crystal, symmetry, case, method, remark, bulk modulus B0 [GPa], measured
LuGaSn2, P4/nmm, -, PET-OMAD-S (machine-learned potential), -, 64, -
PtAg3, I4/mmm, cell parameters taken from PtZn3, DFT-PBEsol, -, 344, -
Mg7Cd, P-6m2, -, MACE-MPA-0 (machine-learned potential), -, 38, -
Pb5MgSe3Te3, P3m1, -, MACE-MPA-0 (machine-learned potential), -, 42, -
U2Ru2Ga, P4/mbm, -, DFT-PBEsol, -, 175, -
Hf4AuIn3, I4/mmm, -, PET-OMat-S (machine-learned potential), -, 105, -
CoSi, C2/m, -, PET-OMAD-S (machine-learned potential), -, 205, CoSi (P213): bulk modulus 207 GPa
CaZnGe, P63/mmc, -, SevenNet-l3i5 (machine-learned potential), -, 52, -
ZnInPTe, R3m, -, N12, -, 58, -
Eu2CuH6, P-3m1, -, DFT-PBEsol, -, 73, -
Hf4N5, C2/m, -, MACE-MPA-0 (machine-learned potential), -, 203, -
CaZn, Pm-3m, -, DFT-HSE06, -, 32, -
IrAlO4, Pmmm, "ordering with Pmmm symmetry, 50% of pairs unlike", MACE-MPA-0 (machine-learned potential), -, 186, -
β-aluminum titanate, Cmcm, -, DFT-PBEsol, -, 194, -
Zr4PbSiN2, P2/m, on the lattice of Ti4PbSiN2, PET-OMAD-S (machine-learned potential), -, 314, -
VNi7, P-6m2, -, DFT-HSE06, "doubtful: a missing or small moment may come from starting with too little spin, or none", 226, -
W2Ge3, C2/m, -, PET-OMAD-S (machine-learned potential), -, 154, -
La8As2Te4SeS, C2/m, -, DFT-r2SCAN, -, 64, -
SnGe14Si, R3m, -, PET-MAD-S 1.6 (machine-learned potential), -, 60, -
Be2Zn3SSe4, I-4m2, -, PET-MAD-S 1.6 (machine-learned potential), -, 69, -
IrSi2, Fm-3m, -, BEEF-vdW, -, 177, -
LiGaSe2, P-4m2, -, PBEsol+D3(BJ), -, 46, -
Na2CuSbS4, I-42m, -, PET-MAD-S 1.6 (machine-learned potential), -, 39, -
Mg2STe, I-42d, -, DFT-r2SCAN, -, 48, -